{"compound": "CrMnAs₂", "space_group": "No. 164", "method": "AM05", "density of states within about 0.2 eV of the Fermi level [states/eV per atom]": 0.677, "mean Fermi velocity [10⁵ m/s]": 3.399, "spin polarisation near the Fermi level [%]": 8.32, "largest spin moment on one atom [μB]": 2.780}
{"compound": "CsBiSeTe", "space_group": "No. 25", "method": "SevenNet-l3i5 (machine-learned potential)", "energy of formation [eV per atom]": -0.6}
{"compound": "Zr₂CN", "space_group": "No. 123", "method": "DFT-LDA", "volume [Å³ per atom]": 12}
{"compound": "AgBiO₂", "space_group": "No. 166", "method": "DFT (PBEsol)", "remark": "doubtful: the cell is unstable against strain in DFT", "elastic constant C11 [GPa]": 165.9, "elastic constant C12 [GPa]": 120.5, "elastic constant C13 [GPa]": 81.84, "elastic constant C33 [GPa]": 93.73, "elastic constant C44 [GPa]": -13.38}
{"compound": "WMo₃Se₈", "space_group": "No. 187", "method": "DFT-LDA", "volume [Å³ per atom]": 20}
{"compound": "Al₂Cu", "space_group": "No. 164", "system": "-1.2% (0001) biaxial strain", "method": "EAM (force field)", "volume [Å³ per atom]": 14, "measured": "unstrained Al2Cu (I4/mcm): volume 14.96 Å³/atom (diffraction)"}
{"compound": "Na₂PtH₆", "space_group": "No. 225", "method": "HSE06@PBE", "calculated band gap [eV]": 4.5}
{"compound": "WMoO5", "space_group": "Amm2", "system": "-1% biaxial strain in the (100) plane", "method": "DFT (PBE)", "lattice constant a [Å]": 3.815, "lattice constant b [Å]": 3.740, "lattice constant c [Å]": 12.95, "density [g/cm³]": 6.468, "mean distance to the nearest neighbour [Å]": 1.900, "shortest distance from Mo to its first shell of neighbours [Å]": 1.884}